DFT results

Formula  Space group  System  Theory  Remark  Result  measured
TaPtSe4  P-3m1  -  r2SCAN  -  DOS within ~0.2 eV of E$_{F}$ 0.359 states/eV per atom  -
Co$_{2}$CuAl$_{3}$  P3m1  -  PBEsol  -  magnetization M 0.50 μ_B/atom  -
La2S2Te  I4/mmm  -  r2SCAN+SOC  -  computed minimum direct band gap 1.360 eV  -
Ni3Pt5Si4  C2  -  optPBE-vdW  -  DOS within ~0.4 eV of E$_{F}$ 0.404 states/eV per atom; total energy with respect to the I$\bar{4}$2m configuration with 75% unlike-atom pairs 20.01 meV atom⁻¹  -
ScTi$_{3}$Co$_{8}$  R3m  -  MACE-MPA-0 (machine-learned potential)  -  enthalpy of formation -0.31 eV/atom  -
K2SrCdSb2  P-4m2  -  MS2  doubtful  direction-averaged hole mass m$_{h}$ (harmonic mean) 0.334 m_e  -
CoAlF6  R-3  at the lattice parameters of IrAlF6  optB88-vdW  -  magnetization M 0.50 μ_B/atom  -
ordered CuIn$_{0.5}$Ga$_{0.5}$S$_{2}$  I$\bar{4}$2m  -  PET-MAD-S 1.6+D3(BJ) (machine-learned potential)  -  enthalpy of formation -0.73 eV/atom  -
Mn3Al3SiGe2  Fmm2  -  PBEsol  -  V/N 12.5 Å3/atom  -
NiBr2  Pa-3  -  PET-OMat-S (machine-learned potential)  not the ground state  V/N 21.2 Å3/atom  NiBr2 (R-3m): volume = 24.21 Å³/atom (diffraction)
PuZn$_{2}$  Fd$\bar{3}$m  -  PBEsol  -  DOS within ~0.2 eV of E$_{F}$ 1.766 states/eV per atom; spin polarization ratio near the Fermi energy 70.38 %; Voigt–Reuss–Hill shear modulus 36.04 GPa; isotropic Young's modulus in the Voigt–Reuss–Hill (VRH) scheme 93.98 GPa; elastic stiffness coefficient c$_{11}$ 151.3 GPa; elastic stiffness coefficient c$_{12}$ 44.18 GPa  -
Ba3Mg6Pt3Ag2Au  Fmm2  -  HSE12s  -  computed electronic band gap 0.00 eV  -